Calculated properties

compound	symmetry	case	observed	functional	remark	result
O₆Si₂Ti	C222, No. 21	+2.4% biaxial strain in (100), no Poisson relaxation	-	LDA	-	theoretical electronic band gap 3.92 eV
CuGaMg₄O₆	P2/m, No. 10	pressure: 8 GPa	-	mBJ	doubtful	harmonic average of the effective mass of holes over crystal directions 5.023 m_0
YMo4N5	P4/mmm	-	-	PBEsol	-	volume per atom 17.6 A^3/atom
Ga₂InN₃	P6₃mc, No. 186	(0001) biaxial strain, ε = -1.5%	-	PBE	-	out-of-plane strain ε⊥ for the (0001) orientation 0.769 %
Al₂GaInSe₆	Cm, No. 8	(001) biaxial strain, ε = +1.2%	-	r²SCAN	-	theoretical Eg^dir 1.805 eV
GeNi₂Si₃Ti₂	Pm, No. 6	(001) biaxial strain, ε = +3%	-	r²SCAN	-	density of states within about 0.2 eV of the Fermi energy 0.610 states/eV per atom
InI	-	sheet	-	HSE06@PBE	-	theoretical Eg^dir 2.741 eV
NaCl-type cadmium(II) telluride	-	uniaxially strained by -2.25% along [110], zero transverse strain	-	PBE	-	density of states within about 0.2 eV of the Fermi energy 0.428 states/eV per atom; mean Fermi velocity ⟨vF⟩ 5.580 10⁵ m/s
KAg3Se2	C2/m	-	-	PBE	doubtful	density of states within about 0.4 eV of the Fermi energy 0.049 states/eV per atom
O₃SrV	Pm3̄m, No. 221	with the lattice vectors of SrMoO₃	-	PBE	-	density of states within about 0.2 eV of the Fermi energy 0.405 states/eV per atom; near-EF spin polarization 25.35 %; maximum local spin moment 0.376 μ_B
Al₄S₂SeTe	-	sheet	-	HSE06@PBE	-	theoretical electronic band gap 2.12 eV
alpha-quartz SiO2	P3121	-2% biaxial strain in the (0001) plane	unstrained SiO2 (P3221): volume = 12.54 Å³/atom (diffraction)	PET-OMat-S (machine-learned potential)	-	volume per atom 12.9 A^3/atom
HfN₄Si₂	Cc, No. 9	uniaxially strained by -3.6% along [100]	-	PBE0@PBE	-	theoretical electronic band gap 3.85 eV
C₁₀HfSi₈Ta	Cm, No. 8	-	-	GFN1-xTB (tight binding)	without LO-TO splitting	highest-frequency Γ mode without LO–TO splitting 775 cm^-1
BiGeS₄Sb	-	sheet, both in-plane lattice constants changed by +0.5%	-	LDA	doubtful	ionisation energy 5.75 eV
CaO₂Zn	P3m1, No. 156	(112̄0) biaxial strain, ε = -4.5%	-	LDA	-	E_strained − E_unstrained 15.31 meV/atom; mean in-plane stress (negative in compression) -2.882 GPa
ordered MoS₁.₅Se₀.₅	P3̄m1, No. 164	-	-	HSE06@PBE	-	theoretical Eg^dir 1.389 eV
wurtzite gallium mononitride	P6₃mc, No. 186	-	band gap = 3.39 eV (2H, 300 K)	GW (G₀W₀@PBE)	-	theoretical electronic band gap 3.27 eV
NbS₆W₂	-	sheet, both in-plane lattice constants changed by -2%	-	PBE	-	electron work function 5.76 eV
IrPt2NiSi4	Pm	+1.5% biaxial strain in the (100) plane	-	LDA	-	volume per atom 14.0 A^3/atom
AlGaInSb₃	P3m1, No. 156	-	-	PET-MAD-S 1.6+D3(BJ) (machine-learned potential)	-	compression modulus 48 GPa
Al₄Cu₃Ti₇	P4mm, No. 99	-	-	PBEsol	-	density of states within about 0.4 eV of the Fermi energy 0.976 states/eV per atom; maximum local spin moment 0.000 μ_B
AsAuCl₆Cs₂	P4/mmm, No. 123	with the lattice vectors of Cs₂AuSbCl₆	-	PBEsol	doubtful: the k-mesh, or the interpolation on it, may be too coarse	density of states at the Fermi energy 0.140 states/eV per atom
monoclinic tungstia	P2₁/c, No. 14	uniaxially strained by +0.8% along [001]	-	SevenNet-0 (machine-learned potential)	-	E_strained − E_unstrained 0.234 meV/atom; uniaxial stress (+ tensile, − compressive) 0.860 GPa